Eu2Mo4O15 (P-1): calculated and measured properties

Volume
- calculated, r2SCAN: 15.37 Å³/atom
- measured: 15.30 Å³/atom (296 K, diffraction)